Calculated properties

We ran r2SCAN meta-GGA on tetragonal NdIrSi<sub>3</sub> (I4mm) (remark: 4f moments left out) and found that its net magnetization is 0.00 μB per atom.
When orthorhombic BaCdO<sub>2</sub> (Pnma) is calculated with HSE06 hybrid DFT, the net magnetization is 0.00 μB per atom.
When monoclinic La<sub>2</sub>Ti<sub>4</sub>O<sub>11</sub> (C2/m) is calculated with r²SCAN+U, the net magnetization is 0.00 μB per atom.
When hexagonal LuScCo<sub>6</sub>B<sub>4</sub> (P6/mmm) is calculated with r2SCAN meta-GGA, the G is 143.8 GPa and the modulus of elasticity is 356 GPa.
We ran r2SCAN meta-GGA on hexagonal TaPdAl (P-62c) and found that its calculated electronic band gap is 0.00 eV.
When SnO2 (Imm2) is calculated with r2SCAN meta-GGA, the V/N is 12.0 A^3/atom. As measured, SnO2 (P42/mnm) has a volume of 11.97 Å³/atom (diffraction).
We ran PBEsol against the same structure on c-trizirconium tetranitride (compare: structure) and found that its ΔE (PBEsol) with respect to the trial's reported lower-lying structure is 3 meV/atom.
When Cs2RbCuO2 (P42/mnm) is calculated with HSE06 hybrid DFT, the calculated min. direct gap is 2.83 eV.
We ran r2SCAN meta-GGA on AlB2-type BaGa2 (P6/mmm) and found that its net magnetization is 0.00 μB per atom.
When cubic CsTlSnBr6 (F-43m, cubic) is calculated with HSEsol, the V/N is 33.1 A^3/atom.
We ran r2SCAN meta-GGA on CoPt2Zn (I4/mmm) and found that its density ρ is 15.42 g/cm3, its E<sub>hull</sub> (compound itself excluded from the hull) is 28 meV/atom, its crystal binding energy relative to isolated atoms is 4.75 eV atom⁻¹ and its density of states at the Fermi energy is 0.39 per eV per atom.
When BaCu3P3 (Pm-3n) is calculated with r2SCAN meta-GGA, the density ρ is 5.30 g/cm3, the E<sub>hull</sub> (compound itself excluded from the hull) is 68 meV/atom, the crystal binding energy relative to isolated atoms is 3.88 eV atom⁻¹ and the density of states at the Fermi energy is 0.45 per eV per atom.